When ScRhGe (space group Pnma) is calculated with DFT (r2SCAN), the atomic volume is 17 Å^3/atom.
We ran DFT (r2SCAN) on Ti$_4$Pd$_{20}$AgAu$_{11}$In$_4$ (space group P$\bar{1}$) and found that its theoretical VBM–CBM gap is 0.0 eV.
When Li17Zn15N16 (space group Cmm2) is calculated with DFT (r2SCAN), the ρ is 4.77 g/cm3, the ΔE vs. competing phases is 23 meV/atom, the energy of cohesion is 2.99 eV/atom and the N(E$_F$) is 0.15 per eV per atom.
We ran DFT (r2SCAN) on tetrarooseveltite (BiAsO$_4$) and found that its theoretical VBM–CBM gap is 3.5 eV.
We ran hybrid DFT (HSE06) on Rb$_6$SbTe$_5$O$_{11}$F$_7$ (space group P$\bar{1}$) and found that its theoretical VBM–CBM gap is 4.8 eV.
We ran r²SCAN+rVV10 on the (107) face of Nb$_2$MoAu$_2$ (space group I4/mmm) and found that its surface energy per unit area is 2.5 J/m².
We ran DFT (r2SCAN) on CsGaPo$_2$ (space group C2/c) and found that its formation energy per atom is -0.7 eV/atom.
We ran DFT (r2SCAN) on the (210) face of AlF$_3$ (space group Pm$\bar{3}$m) and found that its surface energy per unit area is 1.0 J/m².
We ran DFT (r2SCAN) on the (010) face of Ho$_2$ScOsB$_8$ (space group Pmc2$_1$) and found that its surface energy per unit area is 2.4 J/m².
When RuSi (space group P4/nmm) is calculated with hybrid DFT (HSE06), the theoretical VBM–CBM gap is 0.0 eV. In experiments on RuSi (P213), the band gap is 0.26 eV (electrical transport).
We ran DFT (r2SCAN) on AgAl$_{12}$ (space group R$\bar{3}$) and found that its bulk elastic modulus is 94 GPa.
We ran DFT (r2SCAN) on the (110) face of CsInO$_2$ (space group I$\bar{4}$2d) and found that its surface energy per unit area is 0.8 J/m².
We ran RPA, on RPBE's structures on the (001) face of ThGa (space group I4$_1$/amd) (sites: 1) and found that its hydrogen adsorption energy in the random phase approximation is -0.32 eV, its nitrogen adsorption energy in the random phase approximation is -0.82 eV and its ΔΔE_ads(H − N) at the RPA level is 0.51 eV.
We ran DFT (r2SCAN) on the (10$\bar{1}$) face of two-layer pseudowollastonite (CaSiO$_3$) (space group C2/c) and found that its ionization energy is 7.1 eV.
We ran DFT (r2SCAN) on Ru4Ga3Ge (space group Pmmm) and found that its bulk elastic modulus is 226 GPa.
We ran DFT (r2SCAN) on a neutral O vacancy defect in SrLaCuO$_4$ (space group I4mm) and found that its M$_{tot}$(with vacancy) − M$_{tot}$(pristine) is 0.00 Bohr magnetons.